Calculated properties

crystal & symmetry & functional & computed band-gap energy [eV] & experimental value \\
\hline
IGZO & R3m, #160 & optB88-vdW & 1.2 & InGaZnO4 (R-3m): band gap = 3.5 eV (single crystal) \\
cubic lanthanum aluminate & Pm$\bar{3}$m, #221 & PBEsol & 3.5 & LaAlO3 (R-3c): band gap = 5.6 eV (single crystal, optical measurement) \\
CrPtAs & P$\bar{6}$2m, #189 & LDA & 0.0 & - \\
In$_{4}$Se$_{3}$S & P3m1, #156 & GW (G0W0@PBEsol) & 1.1 & - \\